Calculated properties

Compound	Symmetry	Functional	Remark	Result	lab value
C15 LaRu2	Fd-3m	r2SCAN+D3	-	lattice constant a 7.640 Å	a = 7.702 Å (experimental value quoted from Compton and Matthias)
RuIn3 intermetallic	P42/mnm	HSE06	-	lattice constant a 7.007 Å; lattice constant c 7.265 Å	a = 6.995, c = 7.236 Å (powder X-ray diffraction)
B3 aluminum arsenide	-	rev-vdW-DF2	-	lattice constant a 5.703 Å	a = 5.661 Å (zincblende, 298 K)
NaAl11O17 (sodium beta-alumina)	P63/mmc	rVV10	-	lattice constant a 5.667 Å; lattice constant c 22.811 Å	a = 5.59, c = 22.53 Å (β-alumina, composition Na2O·(8-11)Al2O3)
vanadium germanide (V5Ge3)	I4/mcm	r2SCAN-L	-	lattice constant a 9.542 Å; lattice constant c 4.820 Å	a = 9.566, c = 4.841 Å (polycrystal, powder X-ray diffraction)
LuIr2 intermetallic	Fd-3m	RPBE	-	lattice constant a 7.559 Å	a = 7.443 Å (C15)
Ru2VGe	Fm-3m	revPBE+D3	-	lattice constant a 5.931 Å	-
L21 Ni2HfAl	-	vdW-DF2	-	lattice constant a 6.202 Å	a = 6.08 Å
FeB-type YPt	Pnma	RPBE	-	lattice constant a 7.152 Å; lattice constant b 4.552 Å; lattice constant c 5.633 Å	-
PbF2 (lead(II) fluoride)	Fm-3m	optB86b-vdW	-	lattice constant a 5.940 Å	a = 5.93 Å (β, fluorite, 298 K)
Ca2MgSi2O7 (dicalcium magnesium disilicate)	P-421m	revPBE+D3	-	lattice constant a 7.836 Å; lattice constant c 5.002 Å	a = 7.84, c = 5.015 Å (åkermanite)
Ni2B (dinickel boride)	I4/mcm	AM05	-	lattice constant a 4.917 Å; lattice constant c 4.200 Å	a = 4.99, c = 4.245 Å (CuAl2 type (C16), X-ray diffraction)
bcc molybdenum	-	vdW-DF3-opt2	-	lattice constant a 3.145 Å	a = 3.147 Å (body-centred cubic)
spinel ZnCr2Se4	-	AM05	-	lattice constant a 10.432 Å	a = 10.471 Å (spinel, 4.4 K, neutron powder diffraction)
HgSb4S8	C2/c	B3LYP	it relaxed far from the starting structure	lattice constant a 24.387 Å; lattice constant b 4.719 Å; lattice constant c 30.803 Å; cell angle β 102.65 degrees	-
AgCd2GaS4	Pmn21	rev-vdW-DF2	-	lattice constant a 8.167 Å; lattice constant b 6.937 Å; lattice constant c 6.650 Å	a = 8.139, b = 6.939, c = 6.601 Å (293 K, diffraction, on the paper's own axes)